clausthalite (PbSe), (001)-oriented surface, 15.5 Å thick film by r2SCAN meta-GGA → electron affinity 3.60 eV [measured: PbSe (Fm-3m): electron affinity = 4.2 eV]
Ge1 Si3 (Pmn2_1), (100)-oriented surface, H-terminated 5.8 Å slab by HSE06@PBE → electron affinity 3.00 eV
CrSBr (Pmmn), sheet, 1 layer by rev-vdW-DF2 → electron affinity 5.50 eV
BP (P-6m2), sheet, 2 layers by DFT-LDA (remark: doubtful) → electron affinity 4.89 eV
Al1 As2 Bi2 Ga3 (Cm), (010)-oriented surface, 6.5 Å thick film by DFT (PBE) → electron affinity 4.50 eV
Cl3 Sc1, 2D sheet by DFT (PBE) → electron affinity 4.28 eV
O4 Pb3 Sn1 (Pm), 2D sheet, 2L by r2SCAN meta-GGA (remark: doubtful) → electron affinity 3.31 eV
As1 In2 Sb1 (P3m1), (11-20)-oriented surface, 6.8 Å thick film by DFT (PBE) → electron affinity 4.20 eV
In2AlP2Sb (Imm2), (010) surface, 10.7 Å film by r²SCAN+D4 → electron affinity 4.14 eV
ZrNBr, P substituting for N in a sheet, 1 in 8 by WC (remark: doubtful) → electron affinity 4.84 eV
Al1 In1 O4 Zn1 (R3m), (11-20)-oriented surface, 8.2 Å thick film by r2SCAN meta-GGA → electron affinity 3.97 eV
GaAlN2 (P4/mmm), (110) surface, 10.3 Å film by DFT-LDA → electron affinity 4.15 eV
CdZnTe2 (I-42d), (110) surface, 8.9 Å film by HSE06@PBE → electron affinity 3.31 eV
Ge2 S1 Se1 (Pmc2_1), 2D sheet, 1L nanosheet by DFT-LDA → electron affinity 3.53 eV
Br1 Cl1 Ni1 (R3m), 2D sheet, 2L by r2SCAN meta-GGA (remark: doubtful) → electron affinity 4.74 eV
Sc2 Se1 Te2, 2D sheet by DFT (PBE) (remark: doubtful) → electron affinity 4.83 eV
2H-GaCuO2, (10-10)-oriented surface, 5.2 Å thick film by HSE06+D3(BJ) → electron affinity 3.86 eV
cubic SrF2 (Fm-3m), (111) surface, 13.3 Å film by DFT (PBEsol) → electron affinity 1.26 eV
Ga4AlP5 (Imm2), (100) surface, 7.8 Å film by r2SCAN meta-GGA → electron affinity 4.11 eV
Sb2OTe2 (C2/m), sheet, 2 layers by HSE06 hybrid DFT → electron affinity 4.05 eV
chalcopyrite BeSiN2 (I-42d), (110)-oriented surface, 5.8 Å thick film by HSE06 hybrid DFT → electron affinity 2.85 eV
GaSbP2 (Ima2), (010) surface, 9.6 Å film by DFT (PBEsol) → electron affinity 4.03 eV
Be1 O2 Zn1 (I-42d), (110)-oriented surface, 4.6 Å thick film by DFT (PBEsol) → electron affinity 3.62 eV
orthorhombic GeSe, 2D sheet, 2L by DFT (PBEsol) → electron affinity 3.62 eV [measured: GeSe (Pnma): electron affinity = 4.27 eV (ionisation energy less the band gap)]
NbMoS4 (Cm), sheet, 1 layer by PBE+D3(BJ) → electron affinity 5.82 eV
2H-SnS2 (P-3m1), 2D sheet, 2L by r²SCAN+D3(BJ) → electron affinity 5.21 eV [measured: SnS2 (P-3m1): electron affinity = 4.16 eV (single crystal, 300 K, slight surface contamination, possible band bending, XPS and IPES)]
In1 O3 Sc1 (R3c), (11-20)-oriented surface, 8.1 Å thick film by vdW-DF → electron affinity 4.47 eV
Ga1 In1 P1 Sb1 (P3m1), (11-20)-oriented surface, 8.4 Å thick film by DFT (PBE) → electron affinity 3.81 eV
S3 Se1 W2 (Cm), 2D sheet, 1L nanosheet by PBE+D3(BJ) (remark: doubtful) → electron affinity 3.48 eV
Ga1 O4 Ta1 (I4_1/amd), (110)-oriented surface, 9.1 Å thick film by optB88-vdW → electron affinity 4.39 eV
antifluorite Mg2Sn (Fm-3m), (111) surface, 3.9 Å film by PBEsol+D3(BJ) → electron affinity 3.33 eV
Ga4AlAs5 (Cm), (11-20) surface, 6.0 Å film by DFT-LDA → electron affinity 4.94 eV